First-principles data

tetragonal Sn2Ag2La(100) (I4/mmm), 9.0 Å thick film by HSE -> theoretical E_gap 0.0 eV
LaBrI2 (P21/m), (010) surface, 11.4 Å film by r²SCAN -> theoretical E_gap 2.5 eV
MgAu7Al2 (I4/mmm), (110) surface, 4.3 Å film by HSE -> theoretical E_gap 0.0 eV
triclinic TiTe3 (P-1) by HSE06+D3(BJ) -> theoretical E_gap 0.0 eV
tetragonal Bi2CuU(100) (P4/nmm), 4.5 Å thick film by r2SCAN+SOC (remark: not the ground state) -> theoretical E_gap 0.0 eV
cubic ZrRb2Br6(111) (Fm-3m), 18.4 Å thick film by HISS -> theoretical E_gap 4.5 eV
tetragonal Ag2Mg4Ca (P4_2/mnm) by LDA -> theoretical E_gap 0.0 eV
trigonal HgCdSSe (P3m1) by r²SCAN -> theoretical E_gap 0.2 eV
tetragonal Zn2CuY3(101) (P4/mmm), 9.9 Å thick film by HSE -> theoretical E_gap 0.0 eV
tetragonal AlInPd2Ba(100) (P4/nmm), 9.1 Å thick film by HSE -> theoretical E_gap 0.0 eV
hexagonal Rh3Cr(11-20) (P-6m2), 4.0 Å thick film by GGA-PBEsol -> theoretical E_gap 0.0 eV
PtSn4-type Sn4Ir(010), 17.2 Å thick film by HSE -> theoretical E_gap 0.0 eV [experiment: bulk Sn4Ir (I41/acd): band gap 0 eV (a metal, no gap)]